First-principles data

When Ba2Ge2AsP3 (C2) (-1.6% uniaxial strain along [001]) is calculated with PBEsol, the average volume per atom is 26 Å^3/atom.

We ran PET-MAD-S 1.6 (machine-learned potential) on In4N3P (Cm) (+1.6% biaxial strain in the (001) plane) and found that its average volume per atom is 18 Å^3/atom.

We ran PBEsol on Re₂GaC (C2/m) and found that its average volume per atom is 12 Å^3/atom.

We ran PET-OMat-S (machine-learned potential) on PbRuO₃ (Pnma) and found that its average volume per atom is 13 Å^3/atom.

We ran SCAN on YNiSb (F4̄3m) (under biaxial strain of +1.6% in the (001) plane) and found that its average volume per atom is 21 Å^3/atom. As measured, unstrained YNiSb (F-43m) has a volume of 20.96 Å³/atom (diffraction).

We ran r2SCAN on YNiSi (I4₁md) and found that its average volume per atom is 18 Å^3/atom.

We ran EAM (force field) on TaCo₂ (Fd3̄m) (pressurized to 6 GPa) and found that its average volume per atom is 13 Å^3/atom. Measurements on TaCo2 (Fd-3m) at ambient pressure find a volume of 12.59 Å³/atom (diffraction).

We ran HSE06 on Pd₄Cu₃Sn₂ (C2/m) (under biaxial strain of -2% in the (100) plane) and found that its average volume per atom is 15 Å^3/atom.

We ran r2SCAN on Ti₃NbSi₂ (Fmm2) and found that its average volume per atom is 16 Å^3/atom.

We ran SevenNet-l3i5 (machine-learned potential) on Ag₃AuSe₂ (R32) and found that its average volume per atom is 23 Å^3/atom. When Ag3AuSe2 (I4132) is measured, the volume is 20.62 Å³/atom (diffraction).

We ran PBEsol on Cd₃BeS₂Te₂ (Pm) and found that its average volume per atom is 26 Å^3/atom.

When Al₄Ir₃RhCo₂ (Amm2) is calculated with PBEsol, the average volume per atom is 13 Å^3/atom.

When PtPdSi₂ (P2₁/m) (under biaxial strain of +1.2% in the (010) plane) is calculated with optB88-vdW, the average volume per atom is 16 Å^3/atom.

When RuAgF₆ (R3̄) (-2.4% axial strain in the [0001] direction) is calculated with PBEsol, the average volume per atom is 15 Å^3/atom.

We ran rVV10 on V2SSe3 (Pmm2) and found that its average volume per atom is 20 Å^3/atom.

We ran r2SCAN on BaSrYFeO₆ (F4̄3m) and found that its average volume per atom is 13 Å^3/atom.

We ran PBEsol on Cd₆S₅Te (R3) and found that its average volume per atom is 26 Å^3/atom.

When Rb₄OsO₄ (C2/m) is calculated with HSE06, the average volume per atom is 22 Å^3/atom.

When alpha-cristobalite GeO2 (P41212) is calculated with MS2, the average volume per atom is 15 Å^3/atom. Experimentally, GeO2 (P42/mnm) has a volume of 9.26 Å³/atom (diffraction).

When La₂Cr₂CSi₂ (I4/mmm) (pressurized to 4 GPa) is calculated with PET-OMat-S (machine-learned potential), the average volume per atom is 18 Å^3/atom.

We ran LDA on WAlO₄ (C2/m) and found that its average volume per atom is 10 Å^3/atom. In the lab, it shows a volume of 9.78 Å³/atom (diffraction).

When FePtF₆ (P3̄1c) (spin polarisation off) is calculated with PBEsol, the average volume per atom is 11 Å^3/atom.

We ran SCAN on Zr₃TiO (Pm3̄m) and found that its average volume per atom is 18 Å^3/atom.

We ran r2SCAN on ordered GeS₀.₅Te₀.₅ (R3m) (under biaxial strain of +1.5% in the (0001) plane) and found that its average volume per atom is 25 Å^3/atom.

When ordered Mg₀.₅Zn₀.₅O (Cm) is calculated with PBEsol, the average volume per atom is 12 Å^3/atom.

When Cu₂Pt (P3̄m1) is calculated with LDA, the average volume per atom is 12 Å^3/atom.

We ran PBEsol on AgCu2Bi4 (R-3m) (at 6 GPa) and found that its average volume per atom is 22 Å^3/atom.

We ran r2SCAN+D3(BJ) on TiSHCl (R3m) and found that its average volume per atom is 15 Å^3/atom.

When CaLaGaSi (Amm2) is calculated with vdW-DF3-opt1, the average volume per atom is 25 Å^3/atom.

When PdCuIn₂ (P6̄m2) is calculated with HISS, the average volume per atom is 18 Å^3/atom.

We ran r2SCAN on MgHf3Pt2 (P4/mmm) and found that its average volume per atom is 19 Å^3/atom.

We ran PET-OMat-S (machine-learned potential) on NaLaNiCuAs₂ (P6̄m2) (under biaxial strain of +1.6% in the (0001) plane) and found that its average volume per atom is 21 Å^3/atom.